First-principles data

| formula | space group | case | functional | remark | result | measured |
|---|---|---|---|---|---|---|
| SnSeTe | - | sheet, in-plane ε_xx = ε_yy = +2.4% | MACE-MPA-0 (machine-learned potential) | - | energy relative to the unstrained cell 9.354 meV/atom; mean in-plane stress, positive in tension 1.266 N/m | - |
| indium aluminum arsenide InAl5As6 | P3m1 | - | PBEsol | - | electron effective mass 0.32 m_e | - |
| NaCl-type CsI | - | (111) biaxial strain, ε = +3% | PBEsol | - | calculated smallest direct gap 3.809 eV | unstrained CsI (Pm-3m): band gap 6.2 eV |
| otavite (CdCO3) | R-3c | - | rVV10 | - | hole mass (harmonic mean over directions) 1.703 m_e | - |
| magnesium scandium gallium oxide MgScGaO4 | R3m | uniaxial strain ∥ [0001]: +1% | mBJ | - | calculated band gap 5.33 eV | - |
| gallium aluminum oxide GaAlO3 | R32 | - | PBE | - | lowest optical phonon at the zone centre (negative if imaginary) 178.8 cm⁻¹ | - |
| Ir2CoNiSi4 | Pm | +1.8% shear strain between [001] and [010] | PBE | - | energy relative to the unstrained cell 1.499 meV/atom; shear stress 1.998 GPa | - |
| AgSbHf2O6 | R3 | - | PBE | - | volume 15.8 Å³/atom | - |
| tin oxide SnO2 | P3221 | - | r2SCAN | - | calculated smallest direct gap 2.356 eV | SnO2 (P42/mnm): band gap 3.6 eV (n-type) |
| In3GaSbP3 | R3m | - | HSE06 | - | calculated smallest direct gap 0.861 eV | - |
| CoTi | P-3m1 | - | PBEsol | - | volume 13.3 Å³/atom | - |
| C49 ZrSi2 | - | - | PBEsol | - | density of states within about 0.2 eV of the Fermi level 0.222 states/eV per atom | - |
| M'-TaYO4 | P2/c | - | SevenNet-l3i5+D3(BJ) (machine-learned potential) | - | volume 12.4 Å³/atom | volume 12.22 Å³/atom (diffraction) |
| SiO2 | Ima2 | uniaxial strain ∥ [100]: -0.75% | Tersoff (force field) | - | volume 18.7 Å³/atom | unstrained SiO2 (P3221): volume 12.56 Å³/atom (diffraction) |
| LaPb2TaO6 | R3 | R3 order with 64% unlike pairs | PBE | - | energy relative to the R-3 order with 73% unlike pairs 29.67 meV/atom | - |
| NbWS2Te2 | P-6m2 | - | PBE+D3(BJ) | - | volume 20.7 Å³/atom | - |
| Zr3Mo3Bi2 | R32 | - | PET-MAD-S 1.6 (machine-learned potential) | without LO-TO splitting | highest zone-center phonon 212 cm-1 | - |
| Nb2Li16N8O | R-3 | (0001) biaxial strain, ε = +0.8% | AM05 | - | calculated smallest direct gap 3.465 eV | - |
| wurtzite AlSb | P63mc | - | PBE+D3(BJ) | - | volume 29.0 Å³/atom | AlSb (F-43m): volume 28.86 Å³/atom (diffraction) |
| ordered Cd0.5Zn0.5S0.75Se0.25 | P3m1 | - | MACE-MPA-0 (machine-learned potential) | - | lowest optical phonon at the zone centre (negative if imaginary) 33.44 cm⁻¹ | - |
| Sr3Zr3In2N2 | P-4m2 | - | PBEsol | - | formation energy -0.61 eV/atom | - |
| PdNiAu2Sn4 intermetallic | P-3m1 | - | MACE-MPA-0 (machine-learned potential) | - | elastic constant C44 34.17 GPa; Poisson's ratio (Hill average) 0.355; longitudinal speed of sound in a polycrystal 3.479 km/s; transverse speed of sound in a polycrystal 1.651 km/s; elastic Debye temperature 199.6 K | - |
| NbMn2Al intermetallic | Fm-3m | lattice fixed to that of VMn2Al | SevenNet-l3i5 (machine-learned potential) | - | lowest optical phonon at the zone centre (negative if imaginary) 220.7 cm⁻¹ | - |
| Nb2W2S7Se | P3m1 | +3% uniaxial strain along [1-100] | PBE+D3(BJ) | doubtful | density of states within about 0.4 eV of the Fermi level 0.362 states/eV per atom | - |
| TaZrCSi | R3m | - | MACE-MPA-0 (machine-learned potential) | without LO-TO splitting | highest zone-center phonon 437 cm-1 | - |
| AgCuCr2O4 | C2/m | - | SevenNet-l3i5+D3(BJ) (machine-learned potential) | - | shear modulus (Hill average) 35.91 GPa; Young's modulus (Hill average) 99.17 GPa; Poisson's ratio (Hill average) 0.381; longitudinal speed of sound in a polycrystal 5.573 km/s; transverse speed of sound in a polycrystal 2.444 km/s; elastic Debye temperature 361.7 K | - |
| vanadium molybdenum nitride VMoN2 | P-6m2 | (0001) biaxial strain, ε = -1% | PBEsol | - | calculated band gap 0.00 eV | - |
| ordered Sn0.25Si0.75O2 | P3 | - | PBEsol | - | lowest optical phonon at the zone centre (negative if imaginary) -60.06 cm⁻¹ | - |
| lead zirconium oxide PbZrO3 | P4mm | - | PBEsol | - | calculated band gap 2.07 eV | - |
| GaInBN3 | I4mm | - | SevenNet-0 (machine-learned potential) | - | lowest optical phonon at the zone centre (negative if imaginary) -768.2 cm⁻¹ | - |
| Cu3Au-type PtNi3 | - | - | vdW-DF-C09 | - | bulk modulus 240 GPa | - |
| rorisite (CaFCl) | - | - | PBE | - | calculated smallest direct gap 5.680 eV | - |